Calculations on NbCrN₂ in P4/mmm, no. 123 (uniaxial [100] strain of +3%) with HSE yield a magnetization M of 0.64 μB per atom. With LDA, we obtain for CaY₂CrO₆ in R-3, no. 148 (at 8 gigapascals) a magnetization M of 0.20 μB per atom. Calculations on CaNiAl₉ in P6₃/mmc, no. 194 with GGA-PBE yield a magnetization M of 0.00 μB per atom. Calculations on Fe₆CdSb₄ in P-6m2, no. 187 with GGA-PBE yield a magnetization M of 1.21 μB per atom. Calculations on Co₅Cu in P-62m, no. 189 (uniaxial [1-100] strain of +1.2%) with GGA-PBEsol yield a magnetization M of 1.37 μB per atom. Calculations on Hf2TiCrN4 in P2/m (+3% biaxial strain in the (100) plane, other dimensions held) with GGA-PBEsol yield a magnetization M of 0.18 μB per atom. Calculations on VNiP in F-43m, no. 216 (+3.6% shear, axes [001] and [110]) with GGA-PBE yield a magnetization M of 0.59 μB per atom. With LDA, we obtain for Co₄Ni₃Cu in Pmmm, no. 47 a magnetization M of 1.03 μB per atom. Calculations on CuZnO₂ in P3m1, no. 156 (in the CdZnO₂ lattice) with GGA-PBE (remark: doubtful: a control may not isolate what it is meant to, or may not be quite as described) yield a magnetization M of 0.17 μB per atom. Calculations on AlFe₃O₆ in R3, no. 146 with GGA-PBE yield a magnetization M of 0.50 μB per atom. With GGA-PBEsol, we obtain for FeNiSbBr in P3m1, no. 156 (in the FeNiAsBr lattice) a magnetization M of 0.52 μB per atom. Calculations on Na₃MnCPO₇ in P2₁/m, no. 11 (uniaxially strained by +2% along [001], zero transverse strain) with PBE+U yield a magnetization M of 0.38 μB per atom. Calculations on Sr₂ZrMnO₆ in P4/mmm, no. 123 with GGA-PBEsol (remark: not the ground state) yield a magnetization M of 0.31 μB per atom. Calculations on Li₂CoGeO₄ in P2/m, no. 10 (uniaxially strained by +2% along [010], zero transverse strain) with GGA-PBEsol yield a magnetization M of 0.38 μB per atom. Experiment gives CaIrO3 (Cmcm) at ambient pressure a saturation moment per atom of 0.008 μB (polycrystal, 5 K, SQUID magnetometry). With GGA-PBE, we obtain for CaIrO3 in Cmcm (at 16 GPa) (remark: doubtful) a magnetization M of 0.08 μB per atom. With PBE+U, we obtain for Cs₂Mn₃TiF₁₂ in R-3m, no. 166 a magnetization M of 0.28 μB per atom. Calculations on an isolated sheet of HfVS₄ (εyy = +1.6%, other strain components zero, y in-plane and ⊥ shortest lattice vector) with GGA-PBEsol yield a magnetization M of 0.17 μB per atom. With LDA (VWN), we obtain for MnFePt₂ in I-4m2, no. 119 (uniaxial [001] strain of -0.5%) a magnetization M of 0.12 μB per atom. Calculations on Fe₂NiPtB₄ in Pm, no. 6 (under biaxial strain of -3% in the (001) plane) with r²SCAN yield a magnetization M of 0.45 μB per atom. Calculations on CuZn5O6 in P3m1 with WC yield a magnetization M of 0.00 μB per atom. Calculations on FeMn₂CGe in P4/mmm, no. 123 (in the FeMn₂CSn lattice) with GGA-PBE yield a magnetization M of 0.83 μB per atom. With LDA, we obtain for Co2Ag3Cu in P2/m a magnetization M of 0.55 μB per atom. With GGA-PBEsol, we obtain for WMo3O8 in R-3 a magnetization M of 0.60 μB per atom. With GGA-PBE, we obtain for Mn₂Fe₃PdNi₄ in P4mm, no. 99 (uniaxial [110] strain of +1%) a magnetization M of 1.85 μB per atom. With LDA (VWN), we obtain for FePt2Ni9 in P4/mmm (+3% biaxial strain in the (110) plane, other dimensions held) a magnetization M of 0.76 μB per atom. Calculations on NaVF₅ in Pnma, no. 62 with r²SCAN yield a magnetization M of 0.14 μB per atom. Calculations on LaScRu₂O₆ in R3, no. 146 with GGA-PBE yield a magnetization M of 0.20 μB per atom. With GGA-PBE, we obtain for NbV₂MoS₆ in R3, no. 146 a magnetization M of 0.07 μB per atom. Calculations on Gd₂Ir₃Pb₅ in Cmc2₁, no. 36 with PBE+U yield a magnetization M of 1.43 μB per atom. With GGA-PBEsol, we obtain for CoZnO₂ in P3m1, no. 156 (P3m1-type order, 50% pairs of dissimilar atoms) (remark: doubtful) a magnetization M of 0.75 μB per atom. Experimentally, CuCr2S4 (Fd-3m) has a saturation moment per atom of 0.71 μB (spinel). With MS2, we obtain for thiospinel CuCr₂S₄ (initial structure: I41/amd) a magnetization M of 0.74 μB per atom. Calculations on ordered CoGe₀.₅Si₀.₅ in P4/mmm, no. 123 (in the Ru₂GeSi lattice) with WC yield a magnetization M of 0.34 μB per atom.